Calculated properties

| Compound | Space group | System | Method | Remark | Result | expt. |
|---|---|---|---|---|---|---|
| InAl5P2As4 | No. 156 | - | DFT-r2SCAN | - | harmonic mean of the directional hole effective masses 0.311 m_e; median of the energy distribution of optical transitions 4.846 eV | - |
| wurtzite InAs | - | +2% [0001] uniaxial strain | optB88-vdW | - | strain energy Es 3.063 meV per atom; stress along the uniaxial loading direction (positive for tension) 1.691 GPa | - |
| C10H16N2O2 | P-1 | at 1 GPa | GW (G₀W₀@PBEsol) | - | calculated bandgap 5.1 eV | - |
| ordered HgSe0.75Te0.25 | No. 160 | - | PET-MAD-S 1.6 (machine-learned potential) | - | second-order elastic constant C44 11.11 GPa; Hill-averaged Poisson ratio 0.366; vL (polycrystal) 2.794 km s⁻¹; speed of sound (shear waves, polycrystal) 1.284 km s⁻¹; θD from the mean sound velocity 136.8 K | - |
| SrZrSb | No. 139 | under biaxial strain of +3.6% in the (001) plane | LDA (VWN) | - | electronic DOS in a window of about ±0.2 eV centered on the Fermi energy 1.125 states/eV per atom | - |
| FePt8 | I4/mmm | - | SevenNet-l3i5 (machine-learned potential) | without LO-TO splitting | highest optical phonon frequency at Γ 167 cm-1 | - |
| Cd2SnSe3S | No. 1 | - | PET-OMAD-S (machine-learned potential) | - | atomic volume 27 Å3/atom | - |
| Y2Re2CSi2 | No. 12 | pressure: 6 GPa | DFT-r2SCAN | - | maximum distance from Si to its first-shell neighbors 2.481 Å; ΔV/V -3.670 % | - |
| Cu2CdSe4 | No. 88 | - | SevenNet-l3i5 (machine-learned potential) | doubtful: it relaxed to a cell whose proportions differ from the given one's by over 8% | wavenumber of the lowest-lying optical phonon at the Brillouin zone centre (negative if imaginary) -42.09 cm-1 | - |
| C8H6N2S6 | No. 14 | pressure: 1 GPa | r²SCAN+D3(BJ) | - | lattice parameter a 3.844 Å; b lattice parameter 9.771 Å; lattice parameter c 14.73 Å; D_calc 1.945 g cm⁻³; average nearest-neighbor distance ⟨dNN⟩ 1.351 Å; minimum first-shell coordination distance d_min of C 1.084 Å | C8H6N2S6 (P21/c): a = 4.046, b = 9.986, c = 14.858 Å (single crystal, 150 K, single-crystal X-ray diffraction, on the paper's own axes) |
| NaLi2YP2 | No. 164 | - | DFT-HSE06 | - | atomic volume 17 Å3/atom | - |
| TlInB2O6 | R-3 | -3% biaxial strain in the (11-20) plane | DFT (LDA) | - | calculated direct gap Eg,dir 2.413 eV | - |
| CoAuCuBi3 | No. 164 | under biaxial strain of -0.8% in the (11-20) plane | BLYP | - | electronic DOS in a window of about ±0.4 eV centered on the Fermi energy 0.701 states/eV per atom | - |
| CuGePSe | No. 160 | - | DFT-PBEsol | - | electronic DOS in a window of about ±0.2 eV centered on the Fermi energy 0.182 states/eV per atom; mean Fermi velocity ⟨vF⟩ 4.126 10⁵ m/s | - |
| Li2HgSiSSe3 | Cm | - | MACE-MPA-0 (machine-learned potential) | - | formation energy from the elements -0.8 eV atom⁻¹ | - |
| Y4S3O4 | No. 38 | pressure: 3 GPa | SevenNet-l3i5 (machine-learned potential) | - | atomic volume 17 Å3/atom | - |
| ZrFeCoGa | No. 216 | - | SCAN | - | atomic volume 13 Å3/atom | - |
| HfMoSi2C4 | No. 156 | - | DFT-HSE06 | - | formation energy from the elements 0.2 eV atom⁻¹ | - |
| Ni3Ag6InSb | No. 8 | +1% [010] uniaxial strain | DFT-PBEsol | - | electronic DOS in a window of about ±0.4 eV centered on the Fermi energy 0.524 states/eV per atom; strain energy Es 0.216 meV per atom; stress along the uniaxial loading direction (positive for tension) 0.343 GPa | - |
| IrRhCoCu | No. 156 | noncollinear tetrahedral spin configuration | DFT (LDA) | - | electronic DOS in a window of about ±0.4 eV centered on the Fermi energy 1.437 states/eV per atom; largest single-site spin moment (m_max) 1.432 μ_B | - |
| CaSnC2O6 | No. 148 | - | PBE0-1/3 | - | calculated direct gap Eg,dir 6.282 eV; median of the energy distribution of optical transitions 10.46 eV | - |
| Ga2Al4N3P3 | Cm | -2% biaxial strain in the (100) plane | PET-OMAD-S (machine-learned potential) | - | strain energy Es 8.819 meV per atom; average in-plane normal stress (+ tensile, − compressive) -4.662 GPa | - |
| Cd2AuZn3 | R-3m | +2% biaxial strain in the (0001) plane | DFT-r2SCAN | - | out-of-plane strain ε⊥ for the (0001) orientation -1.397 % | - |
| half-Heusler ZrNiSn | F-43m | - | DFT-PBEsol | - | Hill-averaged Poisson ratio 0.253; vL (polycrystal) 5.492 km s⁻¹; speed of sound (shear waves, polycrystal) 3.158 km s⁻¹; θD from the mean sound velocity 393.9 K | Poisson's ratio = 0.249 (half-Heusler, polycrystal, RUS), Debye temperature = 398 K (from elastic constants, speeds of sound) |
| Pt5CuP | No. 123 | +2.4% [100] uniaxial strain | WC | - | electronic DOS in a window of about ±0.2 eV centered on the Fermi energy 0.798 states/eV per atom | - |
| AuAlTi2O6 | No. 123 | pressure: 6 GPa | DFT-PBEsol | - | atomic volume 11 Å3/atom | - |
| stannite Cu2ZnGeSe4 | - | under biaxial strain of +2% in the (100) plane | DFT-r2SCAN | - | strain energy Es 4.280 meV per atom; average in-plane normal stress (+ tensile, − compressive) 1.542 GPa | - |
| Co3Sn2S2 | R-3m | -1% biaxial strain in the (10-10) plane | DFT-PBEsol | doubtful: the smearing may have much effect on the result | net magnetization 0.1 Bohr magnetons per atom | unstrained Co3Sn2S2 (shandite, R-3m): saturation moment per atom = 0.12 μB (single crystal, 5 K, VSM hysteresis loop with fit) |
| C24H15F6O8PSe8 | No. 2 | - | r²SCAN+D3(BJ) | - | wavenumber of the lowest-lying optical phonon at the Brillouin zone centre (negative if imaginary) -920.4 cm-1 | - |
| NpPt | No. 63 | under biaxial strain of +1% in the (001) plane | DFT-PBEsol | - | wavenumber of the lowest-lying optical phonon at the Brillouin zone centre (negative if imaginary) 49.06 cm-1 | - |
| VRe3Te8 | No. 166 | lattice parameters set to VMn3Te8 values | rev-vdW-DF2 | - | average nearest-neighbor distance ⟨dNN⟩ 2.715 Å; average of the 6 shortest interatomic distances from the Re site 2.720 Å | - |
| MnAl3 | No. 136 | under biaxial strain of +0.8% in the (001) plane | DFT-PBEsol | - | out-of-plane strain ε⊥ for the (001) orientation -1.035 % | - |